Compound  Symmetry  Theory  Remark  net spin moment [μ_B/atom]  experiment
Heusler Mn₂VGa  Fm-3m  GGA-PBE  -  0.5  saturation moment per atom = 0.415 μB (L2_1)
HoIr  Pm-3m  optB88-vdW  4f moments left out  0.0  -
CoPS₃  C2/m  r²SCAN+rVV10  in its own antiferromagnetic order  0.0  -
Ru₂VGe  Fm-3m  rVV10  -  0.2  -
Ru2MnGe  Fm-3m  vdW-DF-cx  in its own antiferromagnetic order  0.0  -
YFe₃  R-3m  r²SCANh  -  1.7  net moment = 1.22 μB/atom (at a low temperature)
Ba3Gd2P4S16  Pbcn  r²SCAN+D3  in its own antiferromagnetic order  0.0  -
perovskite YTiO3  Pnma  r²SCAN+D4  -  0.2  saturation moment per atom = 0.16 μB (orthorhombic GdFeO3-type perovskite, single crystal, magnetometry)
Pt  Fm-3m  RPBE  -  0.0  -
BaMnO₃  P6₃mc  HSEsol  in its own antiferromagnetic order  0.0  -
TiRh  P4/mmm  rev-vdW-DF2  -  0.0  -
double perovskite Cs₂NaFeCl₆  -  HSE06 hybrid DFT  in its own antiferromagnetic order  0.0  -
SrMn₂As₂  P-3m1  r²SCAN+rVV10  in its own antiferromagnetic order  0.0  -
LiEuPSe₄  Ama2  BEEF-vdW  in its own antiferromagnetic order  0.0  -
NiSO₄  Cmcm  r²SCAN+U  in its own antiferromagnetic order  0.0  -
ZrAu₂  I4/mmm  DFT-LDA  -  0.0  -
EuPO4  P21/c  vdW-DF3-opt2  -  1.0  -
tetragonal EuVO₄  I4₁/amd  optB86b-vdW  -  1.0  -
γ′-Fe₄N  Pm-3m  GGA-PBE  -  2.0  saturation moment per atom = 1.78 μB
Gd5Si3  P63/mcm  GGA-PBE  -  4.7  -
MnSiO₃ clinopyroxene  -  r²SCAN+D4  in its own antiferromagnetic order  0.0  -
rutile-type OsO₂  -  RPBE  -  0.0  -
CuSiO₃·H₂O  R-3  GGA-PBEsol  in its own antiferromagnetic order  0.0  -
MoBr₃  Pmmn  optB88-vdW  in its own antiferromagnetic order  0.0  -